Computed values

TaNb₂C₃ in P3̄m1 / DFT (r2SCAN) / DOS within ~0.4 eV of EF 0.328 states/eV per atom
ScTeCl, sheet, at an in-plane biaxial strain of +1% / hybrid DFT (HSE06) (remark: doubtful) / ionization potential (IP) 4.98 eV
GeSi4 in Cm, neutral Ge interstitial, 30-atom cell / r2SCANh (remark: doubtful: the run may have ended in a false, metastable or unconverged electronic or spin state) / computed energy separation between the highest filled and lowest empty states 0.000 eV
NaFeO2 in R-3m, (11-20) surface, 7.1 Å film / DFT (LDA) / workfunction 3.46 eV
GeSnO₄(0 1 0) in Cmmm, 13.3 Å thick layer / HSE06@PBE / computed minimum direct energy gap 2.359 eV
α-cristobalite SiO₂(0 0 1), 10.3 Å thick layer / DFT-PBE / ionization potential (IP) 7.89 eV; vs lab value: SiO2 (amorphous): ionisation energy = 9.4 eV
CdTeMoO₆ in P4̄2₁m, sheet, 2-layer / PET-OMat-S+D3(BJ) (machine-learned potential) / cleaving energy 0.55 J m-2
HfZrS₄ in P2/m, sheet, layer count 1 / hybrid DFT (HSE06) / computed minimum direct energy gap 1.941 eV
β-GaSe, sheet, layer count 1 / LAK (remark: doubtful: it includes the strain energy of another functional's geometry) / E_form -0.68 eV/atom
SrPd₃O₄ in Pm3̄n, neutral Sr-site vacancy, 32 atoms per supercell, pure elements as reference / DFT-PBEsol / ΔEf 6.83 eV
α-Sn(1 1 0) in Fd3̄m, film thickness: 9.4 Å, termination: H / DFT (r2SCAN) / EA 4.14 eV
Ga3AlO6 in R3 / r2SCAN0 / computed widest gap in the density of states around EF 6.520 eV / computed energy separation between the highest filled and lowest empty states 6.520 eV; vs lab value: Al0.5Ga1.5O3 (alloy, monoclinic beta, C2/m): band gap = 5.15 eV (film, XPS energy loss onset)